Simulation summary

PET-MAD-S 1.6 (machine-learned potential) run on rhombohedral GaInS3 (space group #148) finished: cell volume per atom = 20.1 Å³ per atom
LDA run on rhombohedral OsPt4(10-11) (space group #166), 9.5-Å-thick slab (remark: doubtful: it includes the strain energy of another functional's geometry) finished: surface energy γ = 2.80 J/m2
r2SCAN run on rock-salt indium nitride(001), 9.3-Å-thick slab finished: D(E) averaged from about 0.2 eV below to about 0.2 eV above E_F = 0.128 states/eV per atom
LDA run on trigonal tellurium (space group #154), I at a substitutional site, 1-in-27 replacement (remark: doubtful: it includes the strain energy of another functional's geometry) finished: energy of substitution = -0.26 eV
r2SCAN run on Nb2WMoS8 (space group Pmm2), Ta substituting for Nb (site 1 of 2), 1 in 8 finished: D(E) averaged from about 0.4 eV below to about 0.4 eV above E_F = 0.394 states/eV per atom
PBEsol run on triclinic Ge3Si2Sn (space group #1), B dopant on a Si site (site 4 of 4), 1-in-12 replacement finished: theoretical HOMO-LUMO energy gap ΔE_HL = 0.000 eV
PBE run on monoclinic Ge2Si4Ta3 (space group #5) finished: cell volume per atom = 15.2 Å³ per atom
SCAN run on orthorhombic AlN4PSc2Y2(010) (space group #44), 9.1-Å-thick slab (remark: doubtful: it includes the strain energy of another functional's geometry) finished: surface energy γ = 1.03 J/m2
PET-MAD-S 1.6 (machine-learned potential) run on monoclinic C5HfMo2Ta2 (space group #12), neutral Ta-site vacancy, 30-atom simulation cell, with respect to the elemental phases finished: formation enthalpy = 3.88 eV
PBEsol+U run on 1T-Li2MnO2(0001), 5.2-Å-thick slab finished: electron affinity = 0.80 eV
PBE run on cubic InSnTa6 (space group #200), neutral In antisite on the Ta site, cell size N_atoms = 32 finished: average outward displacement of the defect's nearest neighbors = 0.062 Å, largest displacement of a host atom = 0.103 Å
HSE06 run on 2H-aluminum phosphide finished: theoretical minimum vertical band gap = 3.232 eV; vs experiment: AlP (F-43m): smallest direct gap 3.62 eV (experimental value from Madelung's handbook)